Calculated properties

niobium diselenide (NbSe2) [P6_3/mmc, hexagonal], two-dimensional structure, 1 monolayer; DFT (PBE); density of states N(E) averaged over approximately EF ± 0.2 eV: 0.871 states/eV per atom
vacancy-ordered double perovskite rubidium hexachlorostannate; SevenNet-l3i5 (machine-learned potential); formation energy from the elements: -1.53 eV per atom; vs experimental value: formation enthalpy -1529 kJ/mol (powder, 298 K, solution calorimetry)
Ag9AuIn2 [P4/mmm, tetragonal], neutral point defect Au_{i}, relative to the pure elements, supercell of 24 atoms; PET-MAD-S 1.6 (machine-learned potential); defect formation energy: 2.88 eV
GaIn2Sn3 [I-4m2, tetragonal]; r2SCAN meta-GGA; V/N: 26.0 Å³ per atom
BiSb3S4Te2, sheet; DFT (PBEsol) (remark: doubtful); ionization potential (IP): 6.00 eV
ordered CdSe0.75Te0.25 [Cm, monoclinic], point defect Sb_{Cd} (site 1 of 4), 12.5% Sb doping; DFT (PBE); cell length a: 16.58 Å; b lattice parameter: 4.504 Å; lattice parameter c: 7.843 Å; mean dopant–neighbour distance over the 4 closest atoms: 2.907 Å; change in average atomic volume: 2.712 %
HfN4NbZr2 [P-6m2, hexagonal], point defect O_{N} (next to 3 Nb and 3 Zr), 1/16 substitution; DFT (PBEsol); density of states N(E) averaged over approximately EF ± 0.4 eV: 0.337 states/eV per atom
Cl6CsKSn [F-43m, cubic], (110) facet, film thickness 11.2 Å; HSE06@PBE; ionization potential (IP): 8.27 eV